{"compound": "SnO2", "space_group": "P42/nmc", "method": "RPBE", "remark": "without LO-TO splitting", "top zone-centre optical mode [cm-1]": 657, "measured": "SnO2 (rutile, P42/mnm): highest zone-centre phonon = 782 cm⁻¹ (single crystal, B2g)"}
{"compound": "InGaSSe", "space_group": "No. 164", "system": "+3.6% biaxial strain in the (0001) plane", "method": "PET-MAD-S 1.6+D3(BJ) (machine-learned potential)", "remark": "without LO-TO splitting", "top zone-centre optical mode [cm-1]": 290}
{"compound": "GeSiN₂O", "space_group": "No. 8", "system": "-2.25% biaxial strain in the (100) plane", "method": "PBEsol", "remark": "without LO-TO splitting", "top zone-centre optical mode [cm-1]": 972}
{"compound": "Li₄AsH", "space_group": "No. 88", "method": "PET-MAD-S 1.6 (machine-learned potential)", "remark": "without LO-TO splitting", "top zone-centre optical mode [cm-1]": 940}
{"compound": "cesium bismuth oxide (CsBiO₂)", "space_group": "No. 15", "method": "r2SCAN", "remark": "without LO-TO splitting", "top zone-centre optical mode [cm-1]": 567}
{"compound": "PtPd2NiSi4", "space_group": "Pm", "method": "SevenNet-l3i5 (machine-learned potential)", "remark": "without LO-TO splitting", "top zone-centre optical mode [cm-1]": 361}
{"compound": "MoSSe", "system": "sheet, +4.8% biaxial strain in its plane", "method": "GFN1-xTB (tight binding)", "remark": "without LO-TO splitting", "top zone-centre optical mode [cm-1]": 354}
{"compound": "indium arsenide (InAs)", "system": "-1.6% biaxial strain in the (001) plane", "method": "LDA", "remark": "without LO-TO splitting", "top zone-centre optical mode [cm-1]": 220, "measured": "unstrained InAs (F-43m): highest zone-centre phonon = 216.3 cm⁻¹ (Raman line scan)"}
{"compound": "H2TaNbO6", "space_group": "R3", "method": "SevenNet-0 (machine-learned potential)", "remark": "without LO-TO splitting", "top zone-centre optical mode [cm-1]": 1497}
{"compound": "nickel arsenide (NiAs₂)", "space_group": "No. 15", "system": "+1% uniaxial strain along [001]", "method": "PET-OMAD-S (machine-learned potential)", "remark": "without LO-TO splitting", "top zone-centre optical mode [cm-1]": 311}
{"compound": "IrRu₃ intermetallic", "space_group": "No. 221", "method": "PBEsol", "remark": "without LO-TO splitting", "top zone-centre optical mode [cm-1]": 166}
{"compound": "ScGa3N4", "space_group": "Pm-3m", "system": "+1.5% biaxial strain in the (110) plane, other dimensions held", "method": "PBEsol", "remark": "without LO-TO splitting", "top zone-centre optical mode [cm-1]": 560}
{"compound": "CaHfAg₂Sn₄ intermetallic", "space_group": "No. 123", "method": "PET-OMat-S (machine-learned potential)", "remark": "without LO-TO splitting", "top zone-centre optical mode [cm-1]": 193}
{"compound": "In2ClBr", "space_group": "R-3m", "method": "PET-OMat-S (machine-learned potential)", "remark": "without LO-TO splitting", "top zone-centre optical mode [cm-1]": 112}
{"compound": "cubic perovskite BaMoO₃", "space_group": "No. 221", "system": "+3% biaxial strain in the (110) plane, other dimensions held", "method": "MACE-MPA-0 (machine-learned potential)", "remark": "without LO-TO splitting", "top zone-centre optical mode [cm-1]": 391}
{"compound": "lead tin oxide (PbSnO₃)", "space_group": "No. 38", "method": "PBE", "remark": "without LO-TO splitting", "top zone-centre optical mode [cm-1]": 607}
{"compound": "Cd₃S₂Te", "space_group": "No. 156", "system": "-3% biaxial strain in the (0001) plane, other dimensions held", "method": "PBE", "remark": "without LO-TO splitting", "top zone-centre optical mode [cm-1]": 293}
{"compound": "Pb₄SSeTe₂", "space_group": "No. 12", "method": "PET-OMat-S (machine-learned potential)", "remark": "without LO-TO splitting", "top zone-centre optical mode [cm-1]": 150}
{"compound": "Cd₃Bi₂S₂Cl₈", "space_group": "No. 12", "method": "PET-OMAD-S+D3(BJ) (machine-learned potential)", "remark": "without LO-TO splitting", "top zone-centre optical mode [cm-1]": 355}
{"compound": "InGa₂As₂Sb", "space_group": "No. 156", "method": "PET-OMat-S (machine-learned potential)", "remark": "without LO-TO splitting", "top zone-centre optical mode [cm-1]": 233}
{"compound": "In3PAs2", "space_group": "Pmm2", "system": "-2% biaxial strain in the (001) plane", "method": "r2SCAN", "remark": "without LO-TO splitting", "top zone-centre optical mode [cm-1]": 328}
{"compound": "Si₃Ge₅", "space_group": "No. 215", "system": "+0.5% biaxial strain in the (001) plane", "method": "PBE", "remark": "without LO-TO splitting", "top zone-centre optical mode [cm-1]": 390}
{"compound": "LaScO3", "space_group": "P-3m1", "method": "PBE", "remark": "without LO-TO splitting", "top zone-centre optical mode [cm-1]": 607}
{"compound": "VZn2Al", "space_group": "P4/mmm", "system": "-3% biaxial strain in the (100) plane", "method": "PBE", "remark": "without LO-TO splitting", "top zone-centre optical mode [cm-1]": 351}
{"compound": "TiSiC₂", "space_group": "No. 160", "method": "PET-MAD-S 1.6 (machine-learned potential)", "remark": "without LO-TO splitting", "top zone-centre optical mode [cm-1]": 782}
{"compound": "magnesium mercury oxide (MgHg₃O₄)", "space_group": "No. 156", "method": "r2SCAN", "remark": "without LO-TO splitting", "top zone-centre optical mode [cm-1]": 599}
{"compound": "zinc telluride (ZnTe)", "system": "+2.4% biaxial strain in the (001) plane, other dimensions held", "method": "r2SCAN", "remark": "without LO-TO splitting", "top zone-centre optical mode [cm-1]": 162, "measured": "unstrained ZnTe (zinc blende, F-43m): highest zone-centre phonon = 177 cm⁻¹ (single crystal, 300 K, off-resonance Raman)"}
{"compound": "bismuth telluride (Bi₂Te₃)", "system": "atomically thin sheet", "method": "PBE+D3(BJ)", "remark": "without LO-TO splitting", "top zone-centre optical mode [cm-1]": 151}
{"compound": "barium titanium telluride (BaTiTe₃)", "space_group": "No. 194", "method": "SevenNet-l3i5 (machine-learned potential)", "remark": "without LO-TO splitting", "top zone-centre optical mode [cm-1]": 194}
{"compound": "LiC6", "space_group": "P6/mmm", "system": "+1.5% biaxial strain in the (0001) plane", "method": "PET-OMAD-S (machine-learned potential)", "remark": "without LO-TO splitting", "top zone-centre optical mode [cm-1]": 1315, "measured": "unstrained LiC6 (P6/mmm): highest zone-centre phonon = 1595 cm⁻¹ (Raman)"}
{"compound": "rhombohedral GeSe", "system": "+2% biaxial strain in the (0001) plane", "method": "PET-MAD-S 1.6 (machine-learned potential)", "remark": "doubtful: it relaxed to a cell whose proportions differ from the given one's by over 8%; without LO-TO splitting", "top zone-centre optical mode [cm-1]": 159, "measured": "unstrained GeSe (gamma, hexagonal layered, P63mc): highest zone-centre phonon = 269 cm⁻¹ (Raman spectroscopy)"}
{"compound": "GeV₄C₄Sn", "space_group": "No. 44", "method": "MACE-MPA-0 (machine-learned potential)", "remark": "without LO-TO splitting", "top zone-centre optical mode [cm-1]": 546}